DFT results

We ran HSE06 on molybdenum diarsenide (MoAs2) (C2/m, #12) (relaxed from C2/m) (remark: doubtful: it includes the strain energy of another functional's geometry) and found that its formation enthalpy is -0.33 eV atom⁻¹.

We ran r²SCAN on orthorhombic nickel germanide (Pnma, #62) (ε_biax = +1.6% in the (010) plane) (remark: without LO-TO splitting) and found that its highest optical phonon frequency at Γ is 271 cm-1.

When In1 Pd1 Sn1 (F-43m, #216) is calculated with r2SCAN+D3(BJ)-ATM, the formation enthalpy is -0.45 eV atom⁻¹.

When HfPt2Se5Te (Cm) is calculated with optB86b-vdW, the conduction-band effective mass is 0.79 m₀.

When Hf2 N1 Ta1 (Cmmm, #65) is calculated with r2SCAN+SOC, the formation enthalpy is -0.85 eV atom⁻¹.

Measurements on unstrained In2O3 (Ia-3) find an optical gap of 3.7 eV. We ran PBE0-1/3 on Rh2O3(II)-type indium oxide (ε_biax = -3% in the (010) plane) and found that its theoretical minimum direct band gap is 4.260 eV, its strain energy Es is 23.43 meV atom⁻¹ and its ⟨σ∥⟩ (tension positive) is -10.72 GPa.

We ran PET-MAD-S 1.6 (machine-learned potential) on LiCa2AgI6 (R3) and found that its arithmetic mean of the Voigt and Reuss shear moduli is 8.97 GPa, its VRH Young's modulus is 23.67 GPa, its stiffness matrix element C11 is 32.62 GPa, its stiffness matrix element C12 is 15.62 GPa, its stiffness matrix element C13 is 16.19 GPa and its stiffness matrix element C33 is 34.61 GPa.

When Al1 Ga1 N4 Sc2 (R3m, #160) is calculated with r²SCAN, the atomic volume is 10.1 Å3/atom.

We ran HSE06 on Ga1 Ir1 Sc1 Ti1 (P4mm, #99) and found that its incompressibility is 139 GPa.

In the lab, SiS2 (I-42d) shows a volume of 21.34 Å³/atom (diffraction). We ran SG4 on tetragonal SiS2 (I-42d) and found that its atomic volume is 21.6 Å3/atom.

We ran LDA on Br2 Cl1 I1 Li4 (I-4, #82) (remark: doubtful: it includes the strain energy of another functional's geometry) and found that its Li2ClBr–Li2IBr mixing energy (I-42d endmembers as reference) is 6.612 meV atom⁻¹.

When zinc cyanamide (ZnCN2) (R-3m, #166) is calculated with LDA (remark: doubtful), the hole conductivity effective mass (directional harmonic mean) is 0.895 m₀.